intermetallic MnCoIn in F$\bar{4}$3m by DFT-PBEsol → density 7.280 g/cm³, mean distance to the nearest neighbour 2.568 Å, lattice constant a 5.931 Å, mean distance from the In site to its 8 nearest neighbours 2.568 Å
monoclinic tantalum(IV) telluride in C2/m by PBE+D3(BJ) → lattice constant a 14.49 Å, lattice constant b 3.605 Å, lattice constant c 9.248 Å, density 9.576 g/cm³, mean distance to the nearest neighbour 2.739 Å, β of the conventional cell 110.1 ° [lab value: a = 14.76, b = 3.63, c = 9.32 Å (X-ray diffraction at room temperature, on the paper's own axes), density = 9.4 g/cm³ (monoclinic, 298 K)]
manganese nickel tin germanide Mn$_5$NiSnGe in Amm2 by PET-OMat-S (machine-learned potential) → volume 13.2 Å³ per atom
Hf$_2$Zr$_2$Se$_4$Te$_3$S, two-dimensional (2D) nanosheet, uniaxial Δa/a$_0$ = -1%, with a the shortest lattice vector by DFT-PBEsol → transverse strain in the plane 0.254 %
Cs$_2$Cd$_2$I$_3$Br$_3$ in R$\bar{3}$m by SevenNet-0 (machine-learned potential) → elastic constant C44 10.76 GPa, Poisson's ratio (Hill average) 0.309, longitudinal speed of sound in a polycrystal 2.792 km/s, transverse speed of sound in a polycrystal 1.468 km/s, elastic Debye temperature 143.4 K
intermetallic HfPd$_5$ in F$\bar{4}$3m by DFT-PBE → density 11.95 g/cm³, mean distance to the nearest neighbour 2.740 Å, lattice constant a 7.338 Å, mean distance from the Pd site to its first shell of neighbours 2.787 Å
Mg$_4$Bi$_2$BrCl in P2/m by PET-OMat-S (machine-learned potential) (remark: doubtful: the cells may differ in a second way, such as a distortion that only some of them made, so their differences needn't come from the stated change) → formation energy -0.69 eV per atom
Pt2Ni2Ga3Al3 in Pm, -1.5% biaxial strain in the (001) plane by DFT-PBE → lattice constant a 5.024 Å, lattice constant b 4.102 Å, lattice constant c 7.319 Å, density 8.780 g/cm³, mean distance to the nearest neighbour 2.459 Å, shortest distance from Ni to its first shell of neighbours 2.423 Å
MoGe in P213 by TPSS → density of states within about 0.2 eV of the Fermi level 0.743 states/eV per atom
In$_7$PAs$_6$ in R3, (11$\bar{2}$0) in-plane biaxial strain of -1.5% by PET-OMat-S (machine-learned potential) → volume 28.6 Å³ per atom
ZnIn2Se4 in Aem2, +2.4% biaxial strain in the (001) plane, other dimensions held by DFT-PBEsol → theoretical band gap 0.81 eV [lab value: unstrained ZnIn2Se4 (phase not stated): band gap = 1.82 eV (one of three discrepant reported values)]
MnS in P63/mmc, -1.6% uniaxial strain along [11-20] by HSE03 → largest spin moment on one atom 4.265 μB [lab value: unstrained MnS (α, Fm-3m): ordered moment = 5 μB (for Mn, 4.2 K)]
intermetallic Ti$_3$Mn in Pm$\bar{3}$m by DFT-PBEsol → volume 15.2 Å³ per atom
monoclinic strontium cobalt tungstate by DFT (r2SCAN) → net magnetic moment 0.30 μB per atom
intermetallic TiTaCu$_6$ in Pmm2, [100]–[001] shear strain: +3.6% by DFT-PBEsol → density of states within about 0.2 eV of the Fermi level 0.484 states/eV per atom, energy relative to the unstrained cell 2.314 meV/atom, shear stress 1.577 GPa
CsCl-type caesium auride, ε_[001] = +2.4%, uniaxial by HSE06@PBE → theoretical band gap 1.22 eV [lab value: unstrained CsAu (Pm-3m): optical gap = 2.6 eV (optical absorption)]
moncheite (platinum ditelluride) by rev-vdW-DF2 → resistivity times mean free path, ρλ (along c) 17.51 10⁻¹⁶ Ω m²
monoclinic hafnium(IV) oxide, (100) in-plane biaxial strain of -1.5% by DFT-PBE → lattice constant a 5.225 Å, lattice constant b 5.139 Å, lattice constant c 5.263 Å, density 10.04 g/cm³, mean distance to the nearest neighbour 2.084 Å, longest distance from Hf to its first shell of neighbours 2.244 Å [lab value: HfO2 (P21/c): a = 5.117, b = 5.175, c = 5.291 Å (on the paper's own axes); unstrained HfO2 (monoclinic, baddeleyite type, P21/c): density = 10.108 g/cm³ (298 K, X-ray density)]
molybdic anhydride in Cmcm, (010) in-plane biaxial strain of -1.6% by rev-vdW-DF2 → energy relative to the unstrained cell 8.253 meV/atom, mean in-plane stress, positive in tension -6.295 GPa
SnSSe, two-dimensional (2D) nanosheet, ε$_{biax}$ = +6% in plane by PET-MAD-S 1.6 (machine-learned potential) → energy relative to the unstrained cell 73.24 meV/atom, mean in-plane stress, positive in tension 4.210 N/m
Au in Fm-3m by PW91 → elastic constant C44 25.82 GPa [lab value: C44 = 42 GPa (fcc, 298 K)]
In2Al2P3Sb in Cmm2 by PBE+D3(BJ) → mean electron effective mass 0.15 electron masses
cesium rubidium chloride CsRbCl$_2$ in P4/mmm, (001) biaxial strain, ε$_∥$ = +2%, ε$_⊥$ = 0 by DFT-PBE → theoretical smallest direct gap 4.697 eV
intermetallic NbWMo$_2$ in Pm by DFT-PBEsol → shortest distance from Mo to its first shell of neighbours 2.726 Å, longest distance from Mo to its first shell of neighbours 2.759 Å